Computed values

HISS run on Cd5Zn3Se6Te2 [R3m, No. 160], In-for-Zn substitution (site 1 of 3), 1 in 9 (remark: doubtful) finished: calculated largest Eg near the Fermi energy = 0.392 eV, net spin magnetic moment per cell = 0.500 μB, max. atomic spin moment ms = 0.135 μB
r2SCAN+D3(BJ) run on AgBSe2, Al-for-B substitution in a sheet, 1 in 8 finished: calculated largest Eg near the Fermi energy = 1.893 eV, calculated occupied-unoccupied gap = 1.893 eV
HSE06 run on In2CrAlO6 [R3, No. 146] (remark: doubtful) finished: calculated largest Eg near the Fermi energy = 3.505 eV
r2SCANh run on BaTiSe3 [P3m1, No. 156] finished: calculated largest Eg near the Fermi energy = 1.174 eV, calculated occupied-unoccupied gap = 1.174 eV; vs expt.: BaTiSe3 (P31c): band gap 0.2 eV (lowest absorption edge in polarised infrared transmission)
r2SCAN run on MgCd3S3Se [P1, No. 1] finished: calculated largest Eg near the Fermi energy = 1.732 eV, calculated occupied-unoccupied gap = 1.732 eV
HSE06 run on LaZnPO [R-3m, No. 166], Mg-for-Zn substitution, 1 in 8 finished: calculated largest Eg near the Fermi energy = 2.135 eV, calculated occupied-unoccupied gap = 2.135 eV; vs expt.: undoped LaZnPO (P4/nmm): band gap 1.5 eV (approximate)
HSE06 run on K5CoSeO2 [P4/mmm, No. 123], neutral O monovacancy, 36-atom cell (remark: doubtful: the run may have ended in a false, metastable or unconverged electronic or spin state) finished: calculated largest Eg near the Fermi energy = 1.569 eV, calculated occupied-unoccupied gap = 0.000 eV
PBEsol run on Ca3SnF2 [Cmcm, No. 63], Cd-for-Ca substitution (4-fold site), 1 in 12 finished: calculated largest Eg near the Fermi energy = 0.425 eV, calculated occupied-unoccupied gap = 0.425 eV
r2SCAN0 run on beta-SO3, Pt-for-S substitution, 12.5% Pt finished: calculated largest Eg near the Fermi energy = 3.196 eV, calculated occupied-unoccupied gap = 3.196 eV, net spin magnetic moment per cell = 2 μB, max. atomic spin moment ms = 0.661 μB
HSE06 run on Ba3SrNb2O9 [P-3m1] finished: calculated largest Eg near the Fermi energy = 4.554 eV, calculated occupied-unoccupied gap = 4.554 eV
rVV10 run on Ge2VF8 [C2/m, No. 12], neutral Li in an interstitial position, 33-atom cell (remark: doubtful) finished: calculated largest Eg near the Fermi energy = 1.291 eV
r2SCAN+D3(BJ) run on MgZn6O7 [R3m, No. 160], neutral H in an interstitial position, 42-atom cell (remark: doubtful) finished: calculated largest Eg near the Fermi energy = 0.969 eV
HSE06+D3(BJ) run on ZrSnS2Se2 [P-3m1, No. 164] finished: calculated largest Eg near the Fermi energy = 0.811 eV, calculated occupied-unoccupied gap = 0.811 eV
vdW-DF-cx run on Rb2FeSe2O6 [R-3m], neutral Se vacancy, 44-atom cell (remark: doubtful: the moment doesn't fit the electron count, so bands are partly filled on this k-mesh) finished: calculated largest Eg near the Fermi energy = 0.410 eV, calculated occupied-unoccupied gap = 0.000 eV
PBEsol run on Ga4PAs3 [P-4m2, No. 115], Si-for-P substitution, 1 in 4 finished: calculated largest Eg near the Fermi energy = 0.667 eV, calculated occupied-unoccupied gap = 0.000 eV; vs expt.: Ga4PAs3 (alloy, F-43m): band gap 1.72 eV (film, photoluminescence)
r2SCAN run on In2Ga2Al3N7 [Cm], Mg substituting for Al (site 3 of 3), 1 in 6 (remark: doubtful: the moment doesn't fit the electron count, so bands are partly filled on this k-mesh) finished: calculated largest Eg near the Fermi energy = 1.813 eV, calculated occupied-unoccupied gap = 0.000 eV
HSE06 run on chalcopyrite AgInTe2, Pt-for-In substitution, 1 in 8 finished: calculated largest Eg near the Fermi energy = 0.393 eV, calculated occupied-unoccupied gap = 0.000 eV; vs expt.: undoped AgInTe2 (I-42d): band gap 1.0 eV (approximate)
GW (G0W0@r2SCAN) run on Sr2Cu2HfSe5 [C2/m] finished: calculated largest Eg near the Fermi energy = 0.752 eV, calculated occupied-unoccupied gap = 0.752 eV
HSE06 run on thortveitite (Sc2Si2O7), H-for-O substitution (site 3 of 3), 1 in 21 finished: calculated largest Eg near the Fermi energy = 5.524 eV, calculated occupied-unoccupied gap = 0.944 eV, net spin magnetic moment per cell = 1 μB, max. atomic spin moment ms = 0.443 μB
GW (G0W0@HSE06) run on Mg2NiO4 [Imma, No. 74], Pt-for-Ni substitution, 1 in 4 finished: calculated largest Eg near the Fermi energy = 2.780 eV, calculated occupied-unoccupied gap = 2.780 eV
WC run on InGa7P2As6 [Cmm2, No. 35] finished: calculated largest Eg near the Fermi energy = 0.575 eV, calculated occupied-unoccupied gap = 0.575 eV
r2SCAN+rVV10 run on HMnOCl [Cmc21, No. 36], neutral Mn-on-Cl antisite, 32-atom cell finished: calculated largest Eg near the Fermi energy = 0.641 eV, calculated occupied-unoccupied gap = 0.641 eV
HISS run on AsNbO4 [P21, No. 4], neutral native As interstitial, 24-atom cell finished: calculated largest Eg near the Fermi energy = 2.190 eV, calculated occupied-unoccupied gap = 2.190 eV, net spin magnetic moment per cell = 1 μB, max. atomic spin moment ms = 0.229 μB
HSE06 run on YCd2BiO6 [R3], neutral O interstitial, 30-atom cell (remark: doubtful) finished: calculated largest Eg near the Fermi energy = 2.070 eV
HSE06 run on titanite-type CaGe2O5 [C2/c], B substituting for Ge (4-fold site), 1 in 8 finished: calculated largest Eg near the Fermi energy = 2.965 eV, calculated occupied-unoccupied gap = 1.804 eV, net spin magnetic moment per cell = 1 μB, max. atomic spin moment ms = 0.699 μB
r2SCAN run on CuSiO3 [Pmma, No. 51], Fe-for-Si substitution, 1 in 6 (remark: not the ground state) finished: calculated largest Eg near the Fermi energy = 0.731 eV, calculated occupied-unoccupied gap = 0.000 eV; vs expt.: undoped CuSiO3 (dehydrated dioptase, R-3): band gap 3.52 eV (powder, 300 K, UV-VIS reflectance)
r2SCAN run on TaCoGe [F-43m] finished: calculated largest Eg near the Fermi energy = 1.393 eV, calculated occupied-unoccupied gap = 1.393 eV
r2SCAN+rVV10 run on La2H2Cl3I [P3m1], neutral La interstitial, 32-atom cell (remark: doubtful: the cells may differ in a second way, such as a distortion that only some of them made, so their differences needn't come from the stated change) finished: calculated largest Eg near the Fermi energy = 3.196 eV
PBEsol+D3 run on RbTlS2O8 [R32, No. 155], Se-for-S substitution, 1 in 8 (remark: doubtful) finished: calculated largest Eg near the Fermi energy = 2.362 eV
HSE06 run on InGa3Al4As8 [C2, No. 5], neutral Al-on-Ga antisite (site 1 of 2), 32-atom cell finished: calculated largest Eg near the Fermi energy = 1.686 eV, calculated occupied-unoccupied gap = 1.686 eV
MS0 run on BeZnTe2 [Pmn21, No. 31] finished: calculated largest Eg near the Fermi energy = 2.244 eV, calculated occupied-unoccupied gap = 2.244 eV
PBEsol run on InGa6As7 [Imm2, No. 44], Be-for-Ga substitution (site 2 of 3), 1 in 12 finished: calculated largest Eg near the Fermi energy = 0.405 eV, calculated occupied-unoccupied gap = 0.000 eV